| crystal | symmetry | system | method | remark | result | observed |
|---|---|---|---|---|---|---|
| AgCu4NiSn2 | R3m | - | PBE | - | D(E) averaged from about 0.2 eV below to about 0.2 eV above EF 0.309 states/eV per atom | - |
| L12 TiPt₃ | - | on the lattice of TiAl3 | SevenNet-0 (machine-learned potential) | - | bulk elastic modulus 215 GPa | - |
| RuVNi₂Si₈ | #123 | - | PET-OMat-S (machine-learned potential) | - | ΔEf -0.24 eV/atom | - |
| Se₅Te | #5 | - | LDA | doubtful: the gap is so narrow that the bands may be inverted | directionally averaged hole effective mass (harmonic mean) 0.178 m_0 | - |
| In₈SeSTe₆ | #35 | at 4.5 GPa | r2SCAN+rVV10 | - | cell volume per atom 26.8 A^3/atom | - |
| GaAlPSb | Pmm2 | -1% biaxial strain in the (010) plane | PBE0 | doubtful: the step to a band edge, which was taken from another method's bands, may not hold here | computed smallest direct gap 1.765 eV | - |
| CoPSe3 | R-3 | at 4 GPa | r2SCAN+rVV10 | - | relative change in volume ΔV/V0 -8.457 % | - |
| RbKRhF₆ | #216 | +1.5% uniaxial strain along [001] | SevenNet-l3i5 (machine-learned potential) | - | cell volume per atom 18.2 A^3/atom | - |
| CdZnSSe | #187 | - | PBE | - | computed VBM–CBM gap 0.45 eV | Cd0.5Zn0.5S0.5Se0.5 (wurtzite, P63mc): band gap 2.43 eV (film, 300 K, optical transmission) |
| wurtzite AlN | P63mc | - | PBE | - | ΔEf -1.41 eV/atom | formation enthalpy -318 kJ/mol (hexagonal, 298.15 K) |
| Mg₂AsTe₂ | #194 | - | PBE+D3(BJ) | - | cell volume per atom 24.5 A^3/atom | - |
| AgIn₅S₈ | #216 | +2% biaxial strain in the (001) plane | PW91 | doubtful | D(E) averaged from about 0.4 eV below to about 0.4 eV above EF 0.051 states/eV per atom | - |
| Ti2TaAg3 | P4/mmm | - | LDA | - | ΔEf 0.11 eV/atom | - |
| La₃YN | #221 | - | MACE-MPA-0 (machine-learned potential) | - | ΔEf -0.52 eV/atom | - |
| Na4HgP2 | R-3m | - | r2SCAN | - | directionally averaged hole effective mass (harmonic mean) 0.816 m_0 | - |
| CdPtInPb | #216 | - | PET-OMat-S (machine-learned potential) | - | frequency of the lowest Γ-point optical mode (negative values denote imaginary frequencies) 13.68 cm-1 | - |